Calculated properties

## InTaO4 (space group Cmmm)
PBEsol results
volume: 12.3 Å³ per atom
experimental value: InTaO4 (P2/c): volume 11.98 Å³/atom (diffraction)

## Ni-Au-Sn compound Ni5AuSn6 (space group R-3), -2.25% isotropic strain within the (0001) plane
r2SCAN results
lattice constant a: 6.808 Å
lattice constant c: 15.69 Å
density: 9.513 g/cm³
mean distance to the nearest neighbour: 2.553 Å
shortest distance from Au to its first shell of neighbours: 2.607 Å
longest distance from Au to its first shell of neighbours: 2.755 Å

## TiMoPtAl5 (space group Pmm2)
PBEsol results
remark: without LO-TO splitting
highest zone-center phonon frequency: 389 cm⁻¹

## SnVS3Se (space group P3m1)
MACE-MPA-0 (machine-learned potential) results
remark: doubtful: it includes the strain energy of another functional's geometry
formation energy: -0.36 eV per atom

## chalcopyrite AgAlS2, at a pressure of 1 GPa
OFR2 results
volume: 20.5 Å³ per atom
experimental value: AgAlS2 (I-42d) at ambient pressure: volume 20.80 Å³/atom (diffraction)

## Cu4Co4Pt2MnNi (space group I4/mmm)
PBEsol+SOC results
density of states within about 0.4 eV of the Fermi level: 0.983 states/eV per atom
largest spin moment on one atom: 3.544 μB
largest orbital moment on one atom, in size: 0.104 μB

## TaNb5C3 (space group Cm)
r2SCAN results
density: 8.980 g/cm³
mean distance to the nearest neighbour: 2.182 Å
lattice constant a: 5.427 Å
lattice constant b: 9.398 Å
lattice constant c: 4.941 Å
β of the conventional cell: 90.22 °

## Sn6SiO8 (space group F-43m), under +2.25% shear between [110] and [001]
MS-PBEl results
calculated smallest direct gap: 2.041 eV

## AgSnSb (space group F-43m), +0.75% uniaxial strain along [001]
r²SCAN+rVV10 results
energy relative to the unstrained cell: 0.266 meV/atom
uniaxial stress, positive in tension: 0.435 GPa

## Co-Sn compound CoSn4 (space group Ccce)
LDA results
volume: 21.1 Å³ per atom

## Cu-Bi compound Cu5Bi (space group C2/m)
PBEsol results
lowest optical phonon at the zone centre (negative if imaginary): -32.56 cm⁻¹

## HfTiNbN3 (hafnium titanium niobium nitride) (space group I4mm)
SevenNet-0 (machine-learned potential) results
shear modulus (Hill average): 103.5 GPa
Young's modulus (Hill average): 278.9 GPa
elastic constant C11: 423.0 GPa
elastic constant C12: 262.8 GPa
elastic constant C13: 230.5 GPa
elastic constant C33: 444.9 GPa

## CuAlSe2 (copper aluminum selenide) (space group Pm), at a pressure of 0.5 GPa
LDA results
remark: without LO-TO splitting
highest zone-center phonon frequency: 381 cm⁻¹

## InSbNAs (space group R3m)
r2SCAN results
formation energy: 0.35 eV per atom

## tetradymite-type Sb2SeTe2, at a pressure of 4 GPa
r²SCAN+D3(BJ) results
change in volume: -8.743 %

## Mg3AuGa3Ge2 (magnesium gold gallium germanide) (space group P-62m)
r2SCAN results
volume: 18.2 Å³ per atom

## NaBrF4 (space group I-4)
HSE12 results
calculated band gap: 5.82 eV

## BiGaS3 (space group P21/m)
MACE-MPA-0 (machine-learned potential) results
bulk modulus: 22 GPa

## BaAu2HfSe3S (space group P1), using the BaAg2HfSe3S cell parameters
PBEsol results
remark: without LO-TO splitting
highest zone-center phonon frequency: 344 cm⁻¹

## Ni-Au-In compound NiAu3In8 (space group Pm-3m)
vdW-DF-cx results
volume: 22.6 Å³ per atom

## NO2 (space group Im-3)
r²SCAN+D3(BJ) results
lowest optical phonon at the zone centre (negative if imaginary): 61.03 cm⁻¹

## Ba2OsBiO6 (barium osmium bismuth oxide) (space group R-3)
HSE06 results
remark: not the ground state
volume: 15.3 Å³ per atom

## B2 FeSi
r2SCAN results
longitudinal speed of sound in a polycrystal: 8.032 km/s
transverse speed of sound in a polycrystal: 4.365 km/s
elastic Debye temperature: 669.4 K
experimental value: FeSi (P213): Debye temperature 690 K (from elastic constants, ultrasonic elastic constants)

## BaBi2Te4 (barium bismuth telluride) (space group R-3m)
r²SCAN+rVV10 results
mean electron effective mass: 0.17 electron masses